Simulation summary

optB88-vdW gives massicot (lead monoxide) (+2% strain along [010], no Poisson relaxation) a calculated smallest direct gap of 1.981 eV. Measurements on unstrained PbO (P4/nmm) find a smallest direct gap of 2.84 eV (300 K, optical absorption).
PBEsol gives Mn₃Al₅ in Cmmm a density of states within about 0.4 eV of the Fermi level of 0.549 states/eV per atom and a largest spin moment on one atom of 2.297 μB.
PBEsol predicts that CaPt₄In₂Sn in R3̄m has a density of 13.28 g/cm³, a mean distance to the nearest neighbour of 2.744 Å, a lattice constant a of 4.691 Å, a lattice constant c of 23.01 Å and a mean distance from the Pt site to its first shell of neighbours of 2.971 Å.
PET-OMat-S (machine-learned potential) gives Pt₄Ni₃PdAu₄In₄ in I4mm a formation energy of -0.15 eV/atom.